DFT results

Within r²SCAN, vanadium on the Cr site in CrF3O (space group P41) (1 of 8 replaced) is found to have a theoretical widest gap near the Fermi level of 1.784 eV and a theoretical gap between filled and empty levels of 1.784 eV.
The point defect Nb_Ca in cubic CaF2 (1 of 8 replaced) was studied in r²SCAN, where its theoretical widest gap near the Fermi level equals 6.296 eV. In the lab, undoped CaF2 (fluorite, Fm-3m) shows a band gap of 12.0 eV.
SrLaAgSeTe2 (space group Cmcm) was studied in optPBE-vdW, where its theoretical widest gap near the Fermi level equals 1.207 eV and its theoretical gap between filled and empty levels equals 1.207 eV.
Within DD-r2SCANH, the point defect Se_Zn in OZn (1 of 18 replaced) is found to have a theoretical widest gap near the Fermi level of 2.628 eV and a theoretical gap between filled and empty levels of 2.628 eV. In experiments on undoped OZn (P63mc), the band gap is 3.37 eV (300 K).
The point defect Si_Ge^{×} (4-fold site) in Ge3N8SiSn2 (space group Imm2) (28-atom host supercell) was studied in B1WC, where its theoretical widest gap near the Fermi level equals 2.142 eV and its theoretical gap between filled and empty levels equals 2.142 eV.
The point defect Au_Si (site 1 of 3) in orthorhombic BaSi2 (1 of 32 replaced) was studied in HSE, where its theoretical widest gap near the Fermi level equals 0.539 eV, its theoretical gap between filled and empty levels equals 0.539 eV, its net spin moment of the cell equals 1 μB and its largest spin moment on one atom equals 0.099 μB. As measured, undoped BaSi2 (Pnma) has a band gap of 1.24 eV (diffuse reflectance).
Vanadium on the S site in BaMgO8S2 (space group R-3) (x_V = 25%) was studied in r²SCAN, where its theoretical widest gap near the Fermi level equals 3.784 eV and its theoretical gap between filled and empty levels equals 0.000 eV.
The point defect Sn_Ni in Ba3NiO4 (space group R-3c) (1 of 4 replaced) was studied in HSE, where its theoretical widest gap near the Fermi level equals 3.094 eV, its theoretical gap between filled and empty levels equals 3.094 eV, its net spin moment of the cell equals 6 μB and its largest spin moment on one atom equals 1.526 μB.
Within HSE, the point defect Mn_Al (site 4 of 4) in kyanite (Al2O5Si) (1 of 8 replaced) is found to have a theoretical widest gap near the Fermi level of 3.187 eV, a theoretical gap between filled and empty levels of 3.187 eV, a net spin moment of the cell of 4 μB and a largest spin moment on one atom of 3.479 μB. As measured, undoped Al2O5Si (kyanite, P-1) has a band gap of 9.4 eV (300 K, normal-incidence specular reflectance).
Cl substituting for Se in Ba3InSe4Br (space group Fmmm) (1 in 16) was studied in HSE, where its theoretical widest gap near the Fermi level equals 1.774 eV, its theoretical gap between filled and empty levels equals 0.978 eV, its net spin moment of the cell equals 1 μB and its largest spin moment on one atom equals 0.241 μB.
Within HISS, the point defect v_I^{×} (site 2 of 4) in a sheet of I4TiZr (36-atom host supercell) (remark: doubtful: the cells may be in different spin or electronic states, so their differences needn't come from the stated change) is found to have a theoretical widest gap near the Fermi level of 1.108 eV.
Within HSE, Cl substituting for Br (site 1 of 5) in CsHf2Br9 (space group P2/c) (2.78% Cl) is found to have a theoretical widest gap near the Fermi level of 4.316 eV and a theoretical gap between filled and empty levels of 4.316 eV.